When W2InCuO8 (space group P2) is calculated with GW (G0W0@PBEsol), the computed band gap is 1.17 eV. We ran hybrid DFT (HSE06) on TiLaRbO4 (space group I4mm) and found that its computed band gap is 4.13 eV. When a sheet of Ga2SeS (+3% biaxial strain in its plane) is calculated with HSE06@PBE, the computed band gap is 2.18 eV. When a 2D form of Pt2TiS2Se4 (+2% uniaxial strain along a shortest lattice vector) is calculated with hybrid DFT (HSE06), the computed band gap is 1.49 eV. When ZrK2O3 (space group Pnma) (+4.5% shear strain between [001] and [010]) is calculated with DFT (r2SCAN), the computed band gap is 4.37 eV. When HfZrS2TeSe (space group Pm) (-3.6% biaxial strain in the (001) plane) is calculated with hybrid DFT (HSE06), the computed band gap is 0.00 eV. When PbTi3 (space group P6_3/mmc) (+3.6% biaxial strain in the (0001) plane) is calculated with DFT (r2SCAN), the computed band gap is 0.00 eV. When TiGeSi (space group Fdd2) (+1.6% biaxial strain in the (001) plane) is calculated with DFT (PBE), the computed band gap is 0.00 eV. Measurements on unstrained NbAs (I41md) find a band gap of 0 eV (metallic, no gap). When NbAs (space group I41md) (+1.5% uniaxial strain along [100]) is calculated with DFT (PBE), the computed band gap is 0.00 eV. We ran r2SCAN+rVV10 on AlYLa2O6 (space group P3m1) and found that its computed band gap is 3.33 eV. When Ir2GeSi2 (space group I4/mmm) is calculated with DFT (r2SCAN), the computed band gap is 0.00 eV. When Na2GeO3 (space group Cmc2_1) (+2.25% biaxial strain in the (001) plane, other dimensions held) is calculated with HSE06@PBE, the computed band gap is 4.67 eV. When CuZnInSb2 (space group Pmmm) is calculated with DFT (r2SCAN), the computed band gap is 0.00 eV. Experimentally, NiI2 (C2/m) has a band gap of 1.6 eV (single crystal, 2 K, optical absorption edge). When NiI2 (space group C2/m) is calculated with rVV10 (remark: doubtful: the k-points may have missed a band edge, or a crossing of bands), the computed band gap is 0.18 eV. As measured, Ge0.3Si0.7 (alloy, amorphous) has an optical gap of 1.5 eV (film, hydrogenated (a-SiGe:H), Tauc plot). We ran GFN1-xTB (tight binding) on ordered Ge0.3Si0.7 (space group R3m) and found that its computed band gap is 0.39 eV. We ran DFT-LDA on HgCs2GeBr6 (space group P4/mmm) and found that its computed band gap is 0.00 eV.